DFT results

## monoclinic Zn4PSeSCl [Pc]
HSE06 results
calculated minimum direct band gap: 2.75 eV
calculated band gap including spin-orbit coupling: 2.72 eV
crystal density: 4.13 g/cm3
signed distance to the hull of all other phases (positive above): 19 meV atom⁻¹

## Mg4CdTe5 [I-4]
HSE06+D3 results
calculated minimum direct band gap: 3.14 eV
calculated band gap including spin-orbit coupling: 2.85 eV
crystal density: 4.36 g/cm3
signed distance to the hull of all other phases (positive above): 56 meV atom⁻¹

## rhombohedral ScAl3O6 [R3]
HSE06 results
calculated minimum direct band gap: 7.28 eV
crystal density: 4.01 g/cm3
signed distance to the hull of all other phases (positive above): 56 meV atom⁻¹

## monoclinic Sr2Pt(OH)2S2 [C2/m]
HSE06 results
calculated minimum direct band gap: 2.63 eV

## NiPtO3 [P21/c]
r²SCAN+U results
calculated minimum direct band gap: 1.88 eV

## LiCu2PS4 [Pmn21]
HSE06 results
calculated minimum direct band gap: 2.37 eV

## tetragonal Ta2O5 [I4/mmm]
HSE06 results
calculated minimum direct band gap: 3.09 eV
measured: Ta2O5 (Amm2): band gap = 4.0 eV (powder, diffuse reflectance)

## monoclinic KLiO [C2/m]
HSE06 results
calculated minimum direct band gap: 3.67 eV
crystal density: 2.15 g/cm3
signed distance to the hull of all other phases (positive above): 24 meV atom⁻¹

## tetragonal HgBeTe2 [I-42d]
HSE06 results
calculated minimum direct band gap: 1.90 eV

## monoclinic Ra(NO3)2 [P2_1/m]
HSE06 results
calculated minimum direct band gap: 5.23 eV

## cubic Gd4Si3O12 [I-43d]
HSE06 results
calculated minimum direct band gap: 6.09 eV
crystal density: 5.82 g/cm3
signed distance to the hull of all other phases (positive above): 62 meV atom⁻¹
measured: Gd4Si3O12 (hexagonal, P63/m): density = 6.29 g/cm³

## cubic Nd2Ge2O7 [Fd-3m]
HSE06 results
remark: 4f levels left out
calculated minimum direct band gap: 4.62 eV
calculated band gap including spin-orbit coupling: 4.41 eV

## rhombohedral NaLi2Sr8Cu2Si4I2Cl3 [R-3m]
HSE06 results
calculated minimum direct band gap: 0.59 eV

## CsBaSb [P4/nmm]
HSE06+D3 results
calculated minimum direct band gap: 1.78 eV
calculated band gap including spin-orbit coupling: 1.66 eV
crystal density: 4.44 g/cm3
signed distance to the hull of all other phases (positive above): 64 meV atom⁻¹

## tetragonal IrTaO4 [P-42_1m]
HSE06 results
calculated minimum direct band gap: 2.74 eV
calculated band gap including spin-orbit coupling: 2.40 eV

## AgSbO3 [Pnn2]
r²SCANh results
calculated minimum direct band gap: 2.03 eV
crystal density: 6.74 g/cm3
signed distance to the hull of all other phases (positive above): 48 meV atom⁻¹
measured: AgSbO3 (Fd-3m): band gap = 2.3 eV (powder, spectroscopic ellipsometry)

## triclinic Cs2S3O10 [P-1]
HSE06 results
calculated minimum direct band gap: 7.23 eV

## rhombohedral K3SbSe3S [R3c]
HSE06 results
calculated minimum direct band gap: 2.57 eV

## monoclinic CuMg5O6 [C2/m]
HSE06 results
calculated minimum direct band gap: 3.67 eV
crystal density: 4.17 g/cm3
signed distance to the hull of all other phases (positive above): 29 meV atom⁻¹

## trigonal PbO2 [P-3m1]
r2SCAN results
calculated minimum direct band gap: 0.95 eV

## monoclinic NaLu2CuSe4 [P2/m]
HSE06 results
calculated minimum direct band gap: 2.35 eV
calculated band gap including spin-orbit coupling: 1.97 eV

## H-LaBO3 [P2_1/m]
HSE06 results
calculated minimum direct band gap: 6.55 eV

## TlSmS2 [R-3m]
HSE06 results
remark: 4f levels left out
calculated minimum direct band gap: 3.08 eV
calculated band gap including spin-orbit coupling: 2.18 eV

## rhombohedral Cs2SrSb4O12 [R-3]
HSE06 results
calculated minimum direct band gap: 4.80 eV

## orthorhombic HfNI [Pmmn]
HSEsol results
calculated minimum direct band gap: 2.54 eV
crystal density: 7.39 g/cm3

## cubic pyrochlore Tm2Ge2O7
r2SCAN results
remark: 4f levels left out
calculated minimum direct band gap: 4.51 eV

## Pb2GaTaO6 [R3]
HSE06 results
calculated minimum direct band gap: 4.01 eV
calculated band gap including spin-orbit coupling: 3.66 eV

## orthorhombic LaScSe3 [Cmcm], treated as non-magnetic
r²SCAN+rVV10 results
calculated minimum direct band gap: 1.03 eV

## CsAlTiO4 [Pna21]
r²SCAN+rVV10 results
calculated minimum direct band gap: 5.27 eV

## orthorhombic Zr2SnO5 [Pca2_1]
HSE06 results
calculated minimum direct band gap: 3.26 eV
calculated band gap including spin-orbit coupling: 3.06 eV
crystal density: 6.12 g/cm3
signed distance to the hull of all other phases (positive above): 44 meV atom⁻¹

## RbZn2GaSe3S [C2/c]
HSE06 results
calculated minimum direct band gap: 2.59 eV

## monoclinic ThZr2O6 [C2/m]
HSE06 results
calculated minimum direct band gap: 6.36 eV
crystal density: 6.45 g/cm3
signed distance to the hull of all other phases (positive above): 54 meV atom⁻¹